| Formula | Symmetry | Case | measured | Functional | Result |
|---|---|---|---|---|---|
| TiSi$_{3}$C$_{4}$ | P$\bar{4}$m2, no. 115 | at 16 GPa | - | HSE06 | computed lowest direct band-gap energy E$_{dir}$ 2.204 eV |
| tetragonal GeS$_{2}$ | I$\bar{4}$2d, no. 122 | - | - | HSE06+D3(BJ) | computed lowest direct band-gap energy E$_{dir}$ 3.930 eV |
| Ba$_{3}$Ta$_{2}$O$_{8}$ | R$\bar{3}$m, no. 166 | - | - | HLE17 | computed lowest direct band-gap energy E$_{dir}$ 5.693 eV |
| La$_{2}$Zr$_{2}$O$_{7}$ | Fd$\bar{3}$m, no. 227 | - | - | HSE06 | computed lowest direct band-gap energy E$_{dir}$ 5.663 eV |
| Fr$_{6}$Se$_{2}$IBr | P$\bar{6}$m2, no. 187 | +1% biaxial strain in the (0001) plane | - | PBEsol | computed lowest direct band-gap energy E$_{dir}$ 1.388 eV |
| BAl$_{3}$N$_{3}$P | Amm2, no. 38 | - | - | vdW-DF2 | computed lowest direct band-gap energy E$_{dir}$ 1.450 eV |
| CdBe$_{3}$S$_{3}$Se | Pmm2, no. 25 | +3% uniaxial strain along [100] | - | DD-RSH-CAM | computed lowest direct band-gap energy E$_{dir}$ 4.082 eV |
| BeZnSn2Sb3P | P1 | - | - | GW (G₀W₀@r2SCAN) | computed lowest direct band-gap energy E$_{dir}$ 0.823 eV |
| LiO | P4$_{2}$/mnm, no. 136 | - | LiO (P63/mmc): optical gap 3.0 eV (powder, 295 K, UV/Vis diffuse reflectance) | HSE06 | computed lowest direct band-gap energy E$_{dir}$ 5.906 eV; median optical transition energy 11.80 eV |
| NaLi2AgI4 | I-42m | -4.5% uniaxial strain along [110] | - | r2SCAN+D4 | computed lowest direct band-gap energy E$_{dir}$ 3.600 eV |
| Al$_{2}$NP | Pmc2$_{1}$, no. 26 | - | - | ωB97X | computed lowest direct band-gap energy E$_{dir}$ 6.468 eV |
| Ga$_{2}$AlBAs$_{4}$ | P$\bar{4}$2m, no. 111 | - | - | SCAN+rVV10 | computed lowest direct band-gap energy E$_{dir}$ 1.204 eV |